crystal	space group	case	theory	result	experiment
intermetallic TaNi6Sn	No. 123	-	HISS+SOC	electronic density of states near the Fermi level (within about 0.2 eV) 0.389 states/eV per atom	-
intermetallic Hf2MoAg	No. 123	-	r2SCAN	electronic density of states near the Fermi level (within about 0.2 eV) 0.749 states/eV per atom; average band velocity magnitude at EF 4.349 10⁵ m/s; Drude ħω_p (rms average over x, y and z) 4.761 eV; Drude plasma frequency for light polarized in the basal plane 4.617 eV; intraband plasma energy for polarisation parallel to the c axis 5.039 eV; bulk resistivity × MFP, directional mean 10.97 10⁻¹⁶ Ω m²	-
intermetallic LaAgCuIn3	No. 187	-	PBEsol	electronic density of states near the Fermi level (within about 0.2 eV) 0.345 states/eV per atom; G_Hill 36.09 GPa; Young's modulus (Voigt–Reuss–Hill average) 93.70 GPa; elastic modulus C11 116.0 GPa; elastic modulus C12 51.65 GPa; elastic modulus C13 56.12 GPa	-
Ti3TaGa2N2	P3m1	-	SG4	electronic density of states near the Fermi level (within about 0.2 eV) 0.459 states/eV per atom	-
BaCo2GeP	No. 107	-	r2SCAN	electronic density of states near the Fermi level (within about 0.2 eV) 0.458 states/eV per atom; Drude ħω_p (rms average over x, y and z) 3.490 eV; Drude plasma frequency for light polarized in the basal plane 3.834 eV; intraband plasma energy for polarisation parallel to the c axis 2.675 eV; bulk resistivity × MFP, directional mean 20.21 10⁻¹⁶ Ω m²; in-plane ρλ product 16.45 10⁻¹⁶ Ω m²	-
RaNiBr6 (radium nickel bromide)	No. 166	-	rSCAN	electronic density of states near the Fermi level (within about 0.2 eV) 0.373 states/eV per atom	-
intermetallic Co4PtNi	No. 191	at a pressure of 3 GPa	BLYP	electronic density of states near the Fermi level (within about 0.2 eV) 1.162 states/eV per atom; spin polarisation in the vicinity of the Fermi level -78.03 %; largest local spin magnetic moment μ_spin 1.729 Bohr magnetons	-
WNbO4 (tungsten niobium oxide)	No. 44	-	WC	electronic density of states near the Fermi level (within about 0.2 eV) 0.353 states/eV per atom	-
CaRh2GaSi	I4mm	-	LAK	electronic density of states near the Fermi level (within about 0.2 eV) 0.396 states/eV per atom	-
intermetallic CuRh2Pt	No. 139	constrained to the IrRh2Pt lattice	HSE06	electronic density of states near the Fermi level (within about 0.2 eV) 0.758 states/eV per atom; average band velocity magnitude at EF 3.372 10⁵ m/s	-
tetragonal perovskite monostrontium ruthenate	No. 140	[001] axis strained by +2%, remaining dimensions unchanged	r2SCAN+SOC	electronic density of states near the Fermi level (within about 0.2 eV) 0.268 states/eV per atom; largest local spin magnetic moment μ_spin 1.449 Bohr magnetons; maximum on-site orbital magnetic moment (absolute value) 0.032 Bohr magnetons	unstrained SrRuO3 (Pnma): ordered moment 1.4 μB (for Ru, neutron powder diffraction)
Ti4ZnInN2 (titanium zinc indium nitride)	No. 187	-	LAK	electronic density of states near the Fermi level (within about 0.2 eV) 0.448 states/eV per atom	-